Lu2MgS4 (Fd-3m): calculated and measured properties

Volume. Calculations give 22.87 Å³/atom with GGA-PBEsol, 23.8 Å³/atom with GGA-PBE, 23.62 Å³/atom with HSE06 hybrid DFT, 22.92 Å³/atom with PET-OMAD-S (machine-learned potential), 23.44 Å³/atom with r2SCAN meta-GGA, 23.19 Å³/atom with r2SCAN+rVV10, 23.71 Å³/atom with PET-OMat-S (machine-learned potential), 23.07 Å³/atom with HSEsol, 23.46 Å³/atom with r2SCAN0, 23.14 Å³/atom with PBE+D3(BJ) and 23.78 Å³/atom with SevenNet-l3i5 (machine-learned potential). Experiment gives 23.44 Å³/atom (diffraction).

Lattice constant a. Calculations give 10.86 Å with GGA-PBEsol. Experiment gives 10.949 Å (diffraction) and 10.95 Å (spinel).